Computed values

Crystal & Symmetry & Case & Method & Result & observed \\
\hline
PbP & P-3m1 & - & rev-vdW-DF2 & density of states N(E) averaged over approximately EF ± 0.2 eV 0.572 states/eV per atom; ⟨vF⟩ 7.266 10⁵ m/s & - \\
T-YNbO4 & - & -1.5% [001] uniaxial strain & DFT-r2SCAN & cell volume per atom 12.2 A^3/atom & unstrained YNbO4 (C2/c): volume = 12.22 Å³/atom (diffraction) \\